First-principles data

r²SCAN gives ZrNbMo2Ge2 [No. 99] a volume of 16.9 Å3/atom.

PBEsol+SOC predicts that NiO [R-3m] (-3% uniaxial strain along [1-100]) has a net magnetic moment μ of 0.00 μB/atom.

PET-OMAD-S (machine-learned potential) predicts that ZnS [No. 160] (+1.5% biaxial strain in the (0001) plane) has a softest optical mode frequency at q = 0 (negative if unstable) of 56.27 cm-1.

r²SCAN+rVV10 predicts that TaTiSn2C4 [P3m1] has a DOS within ~0.2 eV of EF of 0.203 states/eV per atom.

r²SCAN0 predicts that InGaZnO4 [No. 160] (-1% biaxial strain in the (0001) plane) has a theoretical electronic band gap of 4.03 eV. When unstrained InGaZnO4 (R-3m) is measured, the band gap is 3.27 eV (powder, optical gap).

vdW-DF2 gives MgZnSi2P4 [No. 8] an energy of mixing ΔE_mix (reference states: MgSiP2 and ZnSiP2, both in space group Cm) of 3.387 meV/atom.

GGA-PBEsol predicts that BaErB2O6 [No. 148] has a G_VRH of 30.92 GPa, an E_Hill of 82.48 GPa, a c11 of 171.9 GPa, a c12 of 67.53 GPa, a c13 of 63.19 GPa and a c33 of 78.92 GPa.

vdW-DF-cx gives VN2S6 [R3] (+2.25% biaxial strain in the (0001) plane) a theoretical electronic band gap of 0.00 eV.

HSE06 predicts that Tl2SeSO5 [No. 1] has an E_form of -0.91 eV/atom.

GGA-PBEsol predicts that NaICl [No. 1] has a transverse sound velocity vt of the polycrystalline aggregate of 1.198 km/s and a ΘD (elastic) of 126.5 K.

HSE06 predicts that RuCuAl6 [No. 65] has a theoretical electronic band gap of 0.00 eV.

LDA gives ScRhCuZn [F-43m] a volume of 14.0 Å3/atom.